| Crystal | Symmetry | Method | Result | experiment |
|---|---|---|---|---|
| PbHfO3 | R3c | HSE | calculated minimum vertical gap between the valence and conduction bands 4.08 eV | PbHfO3 (perovskite, Pbam): band gap 3.4 eV (optical measurement) |
| NaCu2GeO4 | I-42m, #121 | r²SCAN | bulk modulus 106 GPa | - |